{"formula": "AuCu3-type YSn3", "sg": "Pm-3m", "lab value": "formation enthalpy = -209.2 kJ/mol, or -0.5421 eV/atom (calorimetry)", "xc": "r²SCAN", "energy of formation [eV per atom]": -0.4}
{"formula": "orthorhombic Ca2InSbN4", "sg": "Pmn2_1", "xc": "r²SCAN", "energy of formation [eV per atom]": -0.5}
{"formula": "V2Cu", "sg": "Immm", "xc": "r²SCAN", "energy of formation [eV per atom]": 0.1}
{"formula": "monoclinic Cd3Te2Se", "sg": "Cc", "xc": "r2SCAN+rVV10", "energy of formation [eV per atom]": -0.6}
{"formula": "orthorhombic SrCaGa4O8", "sg": "Imm2", "xc": "r²SCAN", "energy of formation [eV per atom]": -2.4}
{"formula": "rhombohedral HfZr3N4", "sg": "R-3m", "xc": "r²SCAN", "energy of formation [eV per atom]": -1.9}
{"formula": "chalcopyrite magnesium silicon arsenide", "sg": "I-42d", "xc": "r2SCANh", "energy of formation [eV per atom]": -0.4}
{"formula": "tetragonal Cu4NiS4", "sg": "I-42m", "xc": "r²SCAN", "energy of formation [eV per atom]": -0.3}
{"formula": "trigonal potassium nickel(IV) periodate (KNiIO6)", "sg": "P312", "xc": "r2SCAN+U", "energy of formation [eV per atom]": -0.9}
{"formula": "SrAl9ZrO15(BO3)", "sg": "P63/m", "xc": "r²SCAN", "energy of formation [eV per atom]": -3.3}
{"formula": "rhombohedral Y4P3", "sg": "R-3m", "xc": "r²SCAN", "energy of formation [eV per atom]": -1.6}
{"formula": "orthorhombic BaPd2Sn", "sg": "Pmmn", "xc": "r²SCAN", "energy of formation [eV per atom]": -0.7}
{"formula": "tetragonal Ag2BeGeS4", "sg": "I-4", "xc": "r2SCAN+rVV10", "energy of formation [eV per atom]": -0.5}
{"formula": "tetragonal La3Mo2N6", "sg": "I4/mmm", "xc": "r²SCAN", "energy of formation [eV per atom]": -1.3}
{"formula": "trigonal MgZnNiTi3O9", "sg": "P3", "xc": "r2SCAN+U", "energy of formation [eV per atom]": -2.8}
{"formula": "monoclinic Dy2BC", "sg": "C2/m", "xc": "r²SCAN", "energy of formation [eV per atom]": -0.5}
{"formula": "Gd2Co7-type Y2Ni7", "xc": "r²SCAN", "energy of formation [eV per atom]": -0.3}
{"formula": "orthorhombic AuSbSe", "sg": "Pca2_1", "xc": "r2SCAN+rVV10", "energy of formation [eV per atom]": -0.1}
{"formula": "monoclinic silver carbonate", "lab value": "formation enthalpy = -505.8 kJ/mol (298 K)", "xc": "r²SCAN", "energy of formation [eV per atom]": -0.8}
{"formula": "Sn2TeSe", "sg": "Pm", "xc": "r2SCAN+rVV10", "energy of formation [eV per atom]": -0.3}
{"formula": "ZnIn3AsSe4", "sg": "P1", "xc": "HSE06", "energy of formation [eV per atom]": -0.6}
{"formula": "Li4Ba3As4", "sg": "Immm", "xc": "r2SCAN+rVV10", "energy of formation [eV per atom]": -1.1}
{"formula": "trigonal BaSi2", "sg": "P-3m1", "lab value": "BaSi2 (Pnma): formation enthalpy = -140 kJ/mol (powder, Knudsen effusion vapour pressures)", "xc": "r²SCAN", "energy of formation [eV per atom]": -0.4}
{"formula": "cubic Hf4BN3", "sg": "Pm-3m", "xc": "r²SCAN", "energy of formation [eV per atom]": -1.7}
{"formula": "cubic Mn3Fe2Ge3O12", "sg": "Ia-3d", "xc": "r2SCAN+U", "energy of formation [eV per atom]": -1.9}
{"formula": "orthorhombic Tm3Cu4Si4", "sg": "Immm", "xc": "r²SCAN", "energy of formation [eV per atom]": -0.7}
{"formula": "Y2Ir9B6", "sg": "R-3m", "xc": "r²SCAN", "energy of formation [eV per atom]": -0.6}
{"formula": "SbTe2Se6", "sg": "C2/m", "xc": "vdW-DF-cx", "energy of formation [eV per atom]": -0.1}
{"formula": "monoclinic Ta2Cr2C3", "sg": "C2/m", "xc": "PBEsol", "energy of formation [eV per atom]": -0.5}
{"formula": "U3Ni3Sn4", "sg": "I-43d", "xc": "r²SCAN", "energy of formation [eV per atom]": -0.4}
{"formula": "tetragonal Sr2GaSbO6", "sg": "I4/m", "xc": "HSE06", "energy of formation [eV per atom]": -2.3}
{"formula": "trigonal GaSnO3", "sg": "P-31m", "xc": "r²SCAN", "energy of formation [eV per atom]": -1.7}